DFT results

As measured, BiTaO4 (P-1) has a band gap of 3.06 eV (powder, UV-vis diffuse reflectance). CAM-B3LYP predicts that BiTaO4 (space group Pnna) (on the r2SCAN structure) has a calculated smallest direct gap of 7.53 eV.
Experimentally, GeS (Pnma) has a smallest direct gap of 1.59 eV (single crystal, 295 K, photoreflectance). HSE06 predicts that orthorhombic GeS has a calculated smallest direct gap of 1.70 eV.